Calculations on In2CS (space group #160) with DFT-PBEsol yield a unit cell dimension a of 3.791 angstrom and a cell length c of 19.79 angstrom.

With DFT-PBE, we obtain for a sheet of Y2Te2S a unit cell dimension a of 4.193 angstrom and a geometric thickness (center to center of the outermost atoms) of 6.807 angstrom.

Calculations on CuCoO4 (space group #65) with DFT-PBEsol yield a unit cell dimension a of 6.042 angstrom, a cell length b of 6.194 angstrom, a cell length c of 2.904 angstrom, a mass density of 5.699 g/cc, an average nearest-neighbor distance of 1.831 angstrom and a smallest interatomic separation of 1.792 angstrom.

Calculations on a (001) film of Mn2Fe3 (about 13 Å thick ({310} on the underlying cubic axes)) with DFT-PBEsol yield a unit cell dimension a of 2.774 angstrom, a cell length b of 8.737 angstrom, an average nearest-neighbor distance of 2.387 angstrom and a geometric thickness (center to center of the outermost atoms) of 12.42 angstrom.

Calculations on a (11-20) film of SnMgAs2 (~9 Å thick, indexed on the ordered crystal's axes) with DFT-PBE yield a unit cell dimension a of 7.452 angstrom, a cell length b of 7.511 angstrom, an average nearest-neighbor distance of 2.582 angstrom and a geometric thickness (center to center of the outermost atoms) of 7.436 angstrom.

In experiments on CuAl2 (θ, I4/mcm), the density is 4.36 g/cm³. Calculations on CuAl2 (space group #164) with DFT-PBE yield a unit cell dimension a of 2.870 angstrom, a cell length c of 6.204 angstrom, a mass density of 4.410 g/cc, an average nearest-neighbor distance of 2.571 angstrom and a smallest interatomic separation of 2.571 angstrom.

Calculations on ordered Ge0.25Si0.75 (space group #148) with DFT-PBE yield a unit cell dimension a of 9.571 angstrom, a cell length c of 5.836 angstrom, a mass density of 3.376 g/cc, an average nearest-neighbor distance of 2.371 angstrom and an average nearest-neighbor distance around Ge (CN = 4) of 2.469 angstrom.

Calculations on Sb substituting for S (next to 3 Nb) in NbMoS4 (space group P-6m2) (2.78% Sb) with rVV10 yield a unit cell dimension a of 3.280 angstrom, a cell length c of 12.58 angstrom, an average distance from the impurity site to the 3 nearest atoms of 3.015 angstrom and a relative change in volume per atom of 1.259 %.

Calculations on Ga substituting for Si (site 1 of 3) in Ti2GeSi3 (space group C222) (16.7% Ga) with DFT (r2SCAN) yield a unit cell dimension a of 4.874 angstrom, a cell length b of 8.657 angstrom, a cell length c of 8.380 angstrom, an average distance from the impurity site to the 10 nearest atoms of 2.713 angstrom and a relative change in volume per atom of 1.970 %.

Experiment gives SrCaSi (Pnma) a = 8.108, b = 4.944, c = 9.17 Å (diffraction, on the paper's own axes). Calculations on SrCaSi (space group Pnma) with DFT-PBE yield a unit cell dimension a of 8.097 angstrom, a cell length b of 4.939 angstrom, a cell length c of 9.134 angstrom, a mass density of 2.833 g/cc, an average nearest-neighbor distance of 3.120 angstrom and a smallest interatomic separation of 3.044 angstrom.

With DFT-PBEsol, we obtain for Nb substituting for W (site 1 of 2) in WTiO4 (space group Cm) (16.7% Nb) a unit cell dimension a of 12.19 angstrom, a cell length b of 3.902 angstrom, a cell length c of 6.524 angstrom, an average distance from the impurity site to the 6 nearest atoms of 2.035 angstrom and a relative change in volume per atom of 1.493 %.

Calculations on MnS (space group Cmc21) with DFT-PBE yield a unit cell dimension a of 3.902 angstrom, a cell length b of 6.628 angstrom and a cell length c of 6.401 angstrom.

Calculations on ordered Ge0.25Si0.75O2 (space group #10) with DFT-PBEsol yield a unit cell dimension a of 4.248 angstrom, a cell length b of 2.734 angstrom and a cell length c of 8.518 angstrom.

When CdPSe3 (R-3) is measured, a = 6.49 Å (rhombohedral) and the density is 5.2 g/cm³ (rhombohedral, calculated from X-ray cell). With rev-vdW-DF2, we obtain for CdPSe3 (space group #148) a unit cell dimension a of 6.563 angstrom, a cell length c of 20.07 angstrom, a mass density of 5.061 g/cc, an average nearest-neighbor distance of 2.341 angstrom and an average interlayer spacing of 6.689 angstrom.

Calculations on Nb3TaAs2P2 (space group #25) with DFT (r2SCAN) yield a unit cell dimension a of 3.377 angstrom, a cell length b of 3.410 angstrom and a cell length c of 11.61 angstrom.

Calculations on Ag replacing Cd in hexagonal H2CdO2 (x_Ag = 25%) with PBE+D3(BJ) yield a unit cell dimension a of 3.568 angstrom, a cell length c of 4.540 angstrom, an average distance from the impurity site to the 6 nearest atoms of 2.338 angstrom and a relative change in volume per atom of -0.837 %.

With DFT-PBE, we obtain for Ir2Pd (space group I4/mmm) a unit cell dimension a of 2.755 angstrom, a cell length c of 11.70 angstrom, a mass density of 18.37 g/cc, an average nearest-neighbor distance of 2.689 angstrom and a smallest interatomic separation of 2.657 angstrom.

Calculations on N replacing C (site 1 of 3) in Ta4HfC5 (space group #166) (site fraction 1/20) with DFT-PBEsol yield a unit cell dimension a of 3.160 angstrom, a cell length c of 38.64 angstrom, an average distance from the impurity site to the 6 nearest atoms of 2.268 angstrom and a relative change in volume per atom of -0.235 %.

With DFT-PBEsol, we obtain for Ga replacing Sn in ordered Sn0.125Ge0.125Si0.75 (space group #111) (site fraction 1/4) a unit cell dimension a of 5.565 angstrom, a cell length c of 5.577 angstrom and a relative change in volume per atom of -1.480 %.

Calculations on S replacing N (site 1 of 2) in Sc2YN3 (space group #12) (site fraction 1/15) with DFT-PBE yield a unit cell dimension a of 5.773 angstrom, a cell length b of 9.952 angstrom, a cell length c of 3.319 angstrom, an average distance from the impurity site to the 6 nearest atoms of 2.514 angstrom and a relative change in volume per atom of 3.048 %.

With PBE+D3(BJ), we obtain for BiYI6 (space group #146) a unit cell dimension a of 7.495 angstrom, a cell length c of 20.60 angstrom, a mass density of 5.266 g/cc, an average nearest-neighbor distance of 3.031 angstrom and an average interlayer spacing of 6.867 angstrom.

Calculations on Ga replacing Mg in alpha-MgH2 (site fraction 1/16) with DFT (r2SCAN) yield a unit cell dimension a of 4.472 angstrom, a cell length c of 2.996 angstrom, an average distance from the impurity site to the 6 nearest atoms of 1.875 angstrom and a relative change in volume per atom of 0.221 %.

With DFT (r2SCAN), we obtain for N replacing O (3-fold site) in CrNa2O4 (space group #63) (x_N = 12.5%) a unit cell dimension a of 5.813 angstrom, a cell length b of 9.208 angstrom, a cell length c of 7.175 angstrom and an average nearest-neighbor distance at the doped site of 1.690 angstrom.

Calculations on Sn3GeO8 (space group Pmmm) with DFT (r2SCAN) yield a unit cell dimension a of 3.133 angstrom, a cell length b of 6.596 angstrom and a cell length c of 6.662 angstrom.